Crystal, Symmetry, System, Functional, Remark, Atomic volume [Å^3/atom], experiment
B2 PdCu, Pm-3m, -, PBEsol, -, 13, volume = 13.34 Å³/atom (diffraction)
orthorhombic In3Al2P3Sb2, "Imm2, orthorhombic", -, r2SCAN, -, 27, -
tetragonal Mn4Pt5Ni, "P4/mmm, tetragonal", at p = 1.5 GPa, PBEsol, doubtful, 14, -
MgAs2, Cmce, -, r2SCAN, -, 22, -
tetragonal WCo3Si5, "I-4m2, tetragonal", -, HSE06, -, 13, -
half-Heusler TiPtGe, F-43m, -, r2SCAN, -, 18, -
trigonal InGa7Se7S, "P3m1, trigonal", at p = 3 GPa, rev-vdW-DF2, -, 23, -
hexagonal Sc3YN2, "P6_3/mmc, hexagonal", at p = 6 GPa, PET-OMat-S (machine-learned potential), -, 16, -
C6H3Cl3, C2/c, -, r2SCAN+rVV10, -, 14, -
orthorhombic Pt2FeCo, "Imm2, orthorhombic", -, PBEsol, -, 13, -
monoclinic SnPb2STe2, "C2/m, monoclinic", "ordered, space group Immm", PET-OMat-S (machine-learned potential), -, 32, -
monoclinic C18H10S2, "P2_1/c, monoclinic", -, r2SCAN+D3(BJ), -, 10, "volume = 10.55 Å³/atom (120 K, diffraction)"
orthorhombic Ni2Fe3Co2, "Imm2, orthorhombic", -, PBEsol, -, 11, -
rhombohedral Sr3Pd7Cu2, "R-3m, rhombohedral", at p = 2.5 GPa, PET-OMat-S (machine-learned potential), -, 19, -
rhombohedral LaPdCuCd, "R3m, rhombohedral", -, r2SCAN+SOC, -, 22, -
trigonal Ga8TeSe4S3, "P3m1, trigonal", (0001) in-plane biaxial strain of -0.8%, HSE06+D3, -, 24, -